How well do first-principles methods describe uvarovite (Ca3Cr2Si3O12)?

### Thermal expansion at 300 K
| source | value | notes |
|---|---|---|
| r2SCAN+U | 6.8 10⁻⁶/K | calculated |
| lab | 7.9 10⁻⁶/K | polycrystal, 300 K, zero-pressure value from P-V-T fit |

### Volume
| source | value | notes |
|---|---|---|
| DFT-LDA | 10.36 Å³/atom | calculated |
| PBE0 | 10.8 Å³/atom | calculated |
| DFT (PBE) | 11.1 Å³/atom | calculated |
| PBE+D3 | 10.86 Å³/atom | calculated |
| r2SCAN+U | 10.82 Å³/atom | calculated |
| HSEsol | 10.54 Å³/atom | calculated |
| vdW-DF3-opt2 | 10.82 Å³/atom | calculated |
| r2SCAN meta-GGA | 10.81 Å³/atom | calculated |
| DFT (PBEsol) | 10.72 Å³/atom | calculated |
| HSE06 hybrid DFT | 10.8 Å³/atom | calculated |
| r2SCAN+U, at 300 K with vibrations | 10.94 Å³/atom | calculated |
| PBEsol, at 300 K with vibrations, on the crystal relaxed again in that | 10.84 Å³/atom | calculated |
| revTPSS | 10.9 Å³/atom | calculated |
| optB88-vdW | 10.93 Å³/atom | calculated |
| lab | 10.79 Å³/atom | diffraction |

### Bulk modulus
| source | value | notes |
|---|---|---|
| BEEF-vdW | 139 GPa | calculated |
| PBE0 | 160 GPa | calculated |
| HSE06 hybrid DFT | 160 GPa | calculated |
| B3LYP | 153 GPa | calculated |
| DFT (PBEsol) | 156 GPa | calculated |
| DFT (PBE) | 143 GPa | calculated |
| PET-OMat, Reuss's bound at 300 K, on a structure that the potential relaxed and DFT didn't | 134 GPa | calculated |
| r2SCAN meta-GGA | 162 GPa | calculated |
| r2SCAN+D4 | 164 GPa | calculated |
| PBE+D3 | 151 GPa | calculated |
| rVV10 | 150 GPa | calculated |
| AM05 | 150 GPa | calculated |
| DFT-LDA | 171 GPa | calculated |
| revPBE+D3 | 149 GPa | calculated |
| lab | 162 GPa | uvarovite, adiabatic |
| lab | 164.2 GPa | polycrystal, 300 K, X-ray compression |
| lab | 165.2 GPa | uvarovite |